First-principles data

F2FeO2Sb (C2/c, monoclinic), external pressure of 2 GPa | PET-OMat-S (machine-learned potential) | volume 13 Å³ per atom; vs experiment: F2FeO2Sb (C2/c) at ambient pressure: volume 13.15 Å³/atom (293 K, diffraction)
Cs3CuO (P63/mmc) | AM05 | volume 41 Å³ per atom
CoNiSi4 (P4/mmm, tetragonal), -1.5% biaxial strain parallel to (001) | GFN1-xTB (tight binding) | volume 14 Å³ per atom
Al2Si2Sr (P-3m1, trigonal) | PET-OMAD-S (machine-learned potential) | volume 22 Å³ per atom
AgIn2NaS4 (C2/m, monoclinic), external pressure of 1 GPa | DFT-PBEsol | volume 20 Å³ per atom
zinc-blende ZnS | DFT-PBEsol | volume 19 Å³ per atom; vs experiment: volume 19.09 Å³/atom (diffraction)
ZnSc2O4 (Fd-3m), +2% biaxial strain in the (001) plane | r²SCAN+D3(BJ) | volume 12 Å³ per atom
Ni8As6BiSb (Fmm2), +3% uniaxial strain along [001] | DFT-PBE | volume 16 Å³ per atom
InSe2Tl (I4/mcm, tetragonal) | PET-OMAD-S (machine-learned potential) | volume 26 Å³ per atom; vs experiment: volume 27.90 Å³/atom (diffraction)
Na4CdTl3 (P-4m2), -1% biaxial strain in the (100) plane | revPBE | volume 28 Å³ per atom
delta-AuSn (P63/mmc, hexagonal) | DFT-PBE | volume 24 Å³ per atom; vs experiment: volume 22.35 Å³/atom (diffraction)
Sc4InN5 (R-3m) | MACE-MPA-0+D3(BJ) (machine-learned potential) | volume 11 Å³ per atom